Simulation summary

PET-OMat-S (machine-learned potential) predicts that cesium tellurium iodide (Cs₂TeI₆) (space group Fm-3m) has a formation energy of -1.0 eV atom⁻¹.

DFT (LDA) predicts that a (100) film of CaPd2As2 (about 9 Å thick (on the ordered crystal's own axes), with Si for the outermost As) (remark: doubtful) has an electronic DOS in a window of about ±0.2 eV centered on the Fermi energy of 0.581 states/eV per atom.

DFT-PBEsol predicts that a neutral nitrogen monovacancy (site 3 of 4) in tantalum niobium nitride Ta₅NbN₆ (space group Pmm2) (24-atom supercell, referenced to the pure elements) has an energy of formation of 5.1 eV.

DFT-PBEsol gives the (100) facet of MnP-type nickel monosilicide (space group Pnma) (film 10.2 angstroms in thickness) a surface energy γ of 2.4 J/m^2.

GFN1-xTB (tight binding) predicts that arsenic incorporated on the selenium sublattice (next to 3 Mo) in MoNbS₂Se₂ (space group P3m1) (1 out of 8) has an electronic DOS in a window of about ±0.4 eV centered on the Fermi energy of 0.692 states/eV per atom.

DFT (LDA) gives an atomically thin sheet of copper iron chloride CuFeCl₄ (space group C2/m) (number of layers: 1) an electronic DOS in a window of about ±0.2 eV centered on the Fermi energy of 0.572 states/eV per atom, a spin polarisation of the electronic states near the Fermi level of -84.74 % and a largest local spin magnetic moment μ_spin of 3.571 μB.

DFT (LDA) predicts that the hafnium titanium iridium silicide HfTiIr₂Si₄ (space group Pm) ((001) biaxial strain ε_∥ = +2%, ordered-cell indexing) has an electronic DOS in a window of about ±0.4 eV centered on the Fermi energy of 0.534 states/eV per atom.

DFT-PBE predicts that the (10-10) surface of 2H-SiC (space group P63mc) (8.0 Å film, hydrogen-capped) has a surface formation energy with respect to the bulk and H₂ molecules of -0.060 J/m^2.

MACE-MPA-0 (machine-learned potential) predicts that the (0001) facet of Mn-Sn compound Mn₃Sn (space group P6₃/mmc) (film 6.4 angstroms in thickness) has a surface energy γ of 1.2 J/m^2.

DFT-PBEsol predicts that the (10-10) facet of hafnium titanium nitride HfTi₂N₃ (space group P-3m1) (film 5.3 angstroms in thickness) has a mean distance to the closest neighbouring atom of 1.946 Å, a film thickness (nucleus to nucleus) of 4.144 Å and a shortest interatomic distance of 1.906 Å.

DFT-PBEsol gives the barium strontium fluoride BaSrF₄ (space group R-3m) (remark: doubtful) a direction-averaged hole mass m_h (harmonic mean) of 3.986 m₀.

DFT-PBE predicts that the Li-Ca-Cu compound LiCaCu₄ (space group Cmmm) (biaxially strained by +0.5% in the (100) plane ({11-20} in parent hexagonal indices)) has an electronic DOS in a window of about ±0.4 eV centered on the Fermi energy of 0.393 states/eV per atom.

DFT-r2SCAN predicts that the (101) facet of strontium cobalt phosphide SrCo₂P₂ (space group I4/mmm) (film 3.5 angstroms in thickness) has a net spin moment of 0.4 μB per atom.

PET-MAD-S 1.6 (machine-learned potential) gives a neutral hafnium monovacancy in hafnium titanium nitride HfTi₃N₄ (space group Pmmm) (32-atom supercell, referenced to the pure elements) an energy of formation of 3.1 eV.

DFT-PBEsol gives Al substituting for Ga (site 6 of 6) in Ga6AsSb5 (space group Cm) (1 in 18) a computed HOMO-LUMO energy gap ΔE_HL of 0.000 eV.

DFT-PBEsol predicts that the Ni-Sn compound Ni₃Sn (space group Pmmn) has an average volume per atom of 12 Å3/atom. As measured, Ni3Sn (Fm-3m) has a volume of 13.37 Å³/atom (diffraction).

DFT (LDA) gives the (010) facet of scandium copper aluminum oxide ScCu₂AlO₄ (space group C2/m) (film 6.1 angstroms in thickness) an electron affinity (EA) of 2.9 eV.

DFT-r2SCAN gives trichromium silicide (Cr₃Si) (space group Pm-3n) an electronic DOS in a window of about ±0.4 eV centered on the Fermi energy of 0.654 states/eV per atom.

DFT-PBE predicts that the (110) facet of germanium diselenide (GeSe₂) (space group I-42d) (film 8.6 angstroms in thickness) has a computed direct band gap of 1.515 eV. When bulk GeSe2 (P21/c) is measured, the band gap is 2.5 eV (crystalline).

DFT-PBEsol gives the (100) facet of Ag-Pd-Sn compound Ag₂PdSn (space group Pmn2₁) (film 4.7 angstroms in thickness) a mean distance to the closest neighbouring atom of 2.764 Å, a film thickness (nucleus to nucleus) of 2.604 Å and a shortest interatomic distance of 2.725 Å.

DFT-PBEsol predicts that Zn₂Li₂SbP (space group P-4m2) has a computed band-gap energy of 0.2 eV.

rVV10 predicts that the (001) facet of rocksalt aluminum nitride (film 6.1 angstroms in thickness) has an E_vac − E_VBM of 5.0 eV. When AlN (P63mc) is measured, the ionisation energy is 9.5 eV (air-exposed epitaxial film, unchanged after sputter and anneal, synchrotron ARUPS).

PBE+D3(BJ) gives GaBAsSb (space group R3m) a direction-averaged hole mass m_h (harmonic mean) of 0.147 m₀.

DFT-PBEsol predicts that the (11-20) facet of CuPt-type GaInP₂ (film 6.0 angstroms in thickness) has an E_vac − E_VBM of 5.3 eV.